First-principles data

compound	space group	system	functional	result	experiment
LuThPt	Fmmm	-	DFT-r2SCAN	largest atomic magnetic moment 0.08 μ_B; μ_0M 0.04 T; Fermi-level spin polarization magnitude 10 %; energetic preference for ferromagnetism over the lowest-lying alternative ordering 27 meV per magnetic atom	-
NaZn(SO4)F	C2/c	-	DFT-HSE06	calculated smallest direct gap 6.60 eV; mass density 3.57 g/cm3; E_compound − E_competing phases -2 meV atom⁻¹	-
CdCuPS4	Pna21, orthorhombic	-	DFT-r2SCAN	net spin moment 0.00 Bohr magnetons per atom	-
zinc-blende CdSe	F-43m	-	AFQMC on cohesion (with the RPA's size correction)	cohesive energy from auxiliary-field quantum Monte Carlo 2.59 eV per atom; proportion of the cohesion energy arising from correlation effects 39 %	CdSe (P63mc): cohesive energy 484 kJ/mol (heats of formation)
CrNi3B4	Pm	-	DFT-r2SCAN	net spin moment 0.06 Bohr magnetons per atom	-
CrMnSr2O6	Fm-3m, cubic	double counting: following, kelvin: 600	PBEsol+DMFT at 600 K	share of the density of states projected onto magnetic ions at the poorer edge of that gap 0.0 %	-
In2HfI6	P21/c	-	DFT (LDA)	mass density 6.07 g/cm3	-
lithium molybdate	C2/c, monoclinic	-	DFT-HSE06	calculated smallest direct gap 4.77 eV	-
BaFeGe2O6	C2/c	element: Fe	PET-OMat, harmonic, on a structure that the potential relaxed and DFT didn't	MLIP-predicted lowest ω_opt(Γ) (< 0 if imaginary) -45 cm⁻¹; maximum phonon frequency at Γ from a machine-learned interatomic potential (no NAC) 764 cm⁻¹; phonon ω_min over cell-doubling q (ML potential, < 0 if imaginary) -37 cm⁻¹; most negative phonon frequency (MLIP, 0 if no imaginary modes) -45 cm⁻¹; highest phonon wavenumber calculated with a machine-learning force field 815 cm⁻¹	-
TaHf5Te2S	Amm2, orthorhombic	-	DFT-PBE	calculated bandgap 0.00 eV	-
filled skutterudite LaOs4P12	Im-3	-	DFT-r2SCAN	calculated bandgap 0.00 eV	band gap 0 eV (a metal, no gap)
BaB2S4	Cc, monoclinic	-	DFT-r2SCAN	mean atomic volume 23.2 A^3/atom	volume 20.99 Å³/atom (diffraction)